Computed values

crystal; space group; system; method; remark; result; expt.
rhombohedral In5Ga2P5As2; R3m, #160; (0001) plane strained biaxially by +1.5%; DFT-r2SCAN; -; lowest optical phonon at the zone centre (negative if imaginary) 31.30 cm⁻¹; -
orthorhombic ordered InAs0.25Sb0.75; Pmm2, #25; -; DFT-r2SCAN; -; "lattice constant a 4.558 Å; lattice constant b 9.137 Å; lattice constant c 6.433 Å; density 5.575 g/cm³; mean distance to the nearest neighbour 2.748 Å"; -
coesite (SiO2); C2/c, #15; (010) plane strained biaxially by -1%; PET-OMat-S+D3(BJ) (machine-learned potential); -; "energy relative to the unstrained cell 1.682 meV/atom; mean in-plane stress, positive in tension -2.361 GPa"; -
hexagonal Sc4SnB2Se; P-6m2, #187; -; MACE-MPA-0 (machine-learned potential); -; bulk modulus 72 GPa; -
tetragonal ordered Mo0.5W0.5O3; P4/n, #85; -; DD-r²SCANH; -; calculated smallest direct gap 1.989 eV; -
tetragonal Sc4Cu4O4SSe3; P4mm, #99; -; DFT-PBEsol; -; volume 14 Å³/atom; -
CsGaC2S6; R-3; -; DFT-r2SCAN; -; volume 25 Å³/atom; -
monoclinic Pb3SnSe3S; Cm, #8; -; DFT-HSE06; doubtful: it includes the strain energy of another functional's geometry; energy of mixing from Pb3SnS4 and Pb3SnSe4 in the C2/m structure 2.170 meV/atom; -
orthorhombic CoCuAl2; Pmc2_1, #26; -; PET-OMat-S (machine-learned potential); -; volume 13 Å³/atom; -
monoclinic Ge6SeS5; Cm, #8; -; DFT (LDA); doubtful: it includes the strain energy of another functional's geometry; energy of mixing from GeSe and GeS in the R-3m structure 0.865 meV/atom; -
monoclinic RuPSe; P2_1/c, #14; -; PET-OMat-S (machine-learned potential); without LO-TO splitting; top optical phonon 375 cm-1; -
Ba2BiSbO6; R-3; -2% biaxial strain in the (0001) plane; PET-OMAD-S (machine-learned potential); -; volume 15 Å³/atom; unstrained Ba2BiSbO6 (R-3): volume 15.66 Å³/atom (diffraction)
rhombohedral GaAlB3N5; R3m, #160; at 20 GPa; DFT (LDA); -; calculated smallest direct gap 3.350 eV; -
hexagonal Ti2RhPtGa2; P-6m2, #187; (0001) plane strained biaxially by +1.6%; DFT-HSE06; -; volume 15 Å³/atom; -
tetragonal TaPt2Ag; I4/mmm, #139; -; DFT-r2SCAN; without LO-TO splitting; top optical phonon 188 cm-1; -
trigonal Ca2Al2Se5; P-3m1, #164; -; DFT (LDA); -; lowest optical phonon at the zone centre (negative if imaginary) 37.26 cm⁻¹; -
tetragonal ZrW2B2; I4/mmm, #139; -; DFT-r2SCAN; -; calculated band gap 0.0 eV; -
hexagonal GdCuO2; P6_3/mmc, #194; (0001) plane strained biaxially by -1%; rigid-ion Morse (force field); "doubtful: it relaxed to a cell whose proportions differ from the given one's by over 8%; without LO-TO splitting"; top optical phonon 781 cm-1; -
triclinic SrB2SiS6; P1, #1; using the BaB2SiS6 cell parameters; DFT-r2SCAN; -; "lowest optical phonon at the zone centre (negative if imaginary) 66.57 cm⁻¹; mean electronic relative permittivity 5.303; long-wavelength refractive index (mean over directions) 2.303"; -
K2SnH6; P-3m1; -; DFT (LDA); -; "hole mass (harmonic mean over directions) 0.591 m_e; shear modulus (Hill average) 16.95 GPa; Young's modulus (Hill average) 41.71 GPa; elastic constant C11 52.74 GPa; elastic constant C12 15.56 GPa"; -
tetragonal ordered In0.5Al0.5Bi; I-42d, #122; -; PET-MAD-S 1.6 (machine-learned potential); -; "shear modulus (Hill average) 21.63 GPa; Young's modulus (Hill average) 55.22 GPa; elastic constant C11 59.74 GPa; elastic constant C12 31.65 GPa; elastic constant C13 31.55 GPa; elastic constant C33 61.38 GPa"; -
orthorhombic LiInMn2Sn2; Imma, #74; -; PBEsol+DMFT; -; "largest lasting moment of a d shell in the paramagnet 3.520 μB; largest instantaneous moment of a d shell 3.663 μB"; -
Ti4Al3; P6/mmm; -; PET-MAD-S 1.6 (machine-learned potential); -; lowest optical phonon at the zone centre (negative if imaginary) 154.7 cm⁻¹; -
sudovikovite (PtSe2); -; using the CrSe2 cell parameters; r²SCAN+rVV10; -; "mean distance to the nearest neighbour 2.474 Å; mean distance from the Pt site to its 6 nearest neighbours 2.474 Å"; -
monoclinic ordered Hg0.5Cd0.5Se0.75Te0.25; Pm, #6; (100) plane strained biaxially by +1.5%; DFT-PBEsol; -; lowest optical phonon at the zone centre (negative if imaginary) 21.74 cm⁻¹; -
TeSe3O12; P2; +3% shear strain between [001] and [010]; DFT-HSE06; -; calculated band gap 2.8 eV; -
orthorhombic CsNa2SbSe2S2; Fmm2, #42; -; DFT-PBEsol; -; "hole mass (harmonic mean over directions) 1.903 m_e; shear modulus (Hill average) 6.12 GPa; Young's modulus (Hill average) 16.19 GPa; highest zone-centre vibration of the computed cell 364.8 cm⁻¹; energy of mixing from CsNa2SbSe4 and CsNa2SbS4 in the I-42m structure -1.355 meV/atom; Poisson's ratio (Hill average) 0.322"; -
Ti4MgC2P; P-6m2; -; DFT-PBEsol; -; "lowest optical phonon at the zone centre (negative if imaginary) 103.8 cm⁻¹; resistivity from phonons at 300 K (in the basal plane) 22.66 μΩ cm; resistivity from phonons at 300 K (along c) 94.08 μΩ cm; electron-phonon coupling constant λ 0.360; electrons' mean free path at 300 K 4.653 nm"; -
tetragonal Zn5AgSi; P4/mmm, #123; -; DFT-HSE06; without LO-TO splitting; top optical phonon 274 cm-1; -
hexagonal CrRh2; P6_3/mmc, #194; +2% biaxial strain parallel to (11-20), zero out-of-plane strain; DFT-HSE06; -; "density of states within about 0.2 eV of the Fermi level 0.563 states/eV per atom; energy relative to the unstrained cell 19.75 meV/atom; mean in-plane stress, positive in tension 11.63 GPa"; -
monoclinic CdMg2S3; Cc, #9; -; DFT-PBEsol; -; static permittivity 7; -
CoNi2Ga; P4/mmm; -; DFT-r2SCAN; -; "density 9.017 g/cm³; mean distance to the nearest neighbour 2.506 Å; lattice constant a 3.609 Å; lattice constant c 3.478 Å; mean distance from the Co site to its 12 nearest neighbours 2.522 Å"; -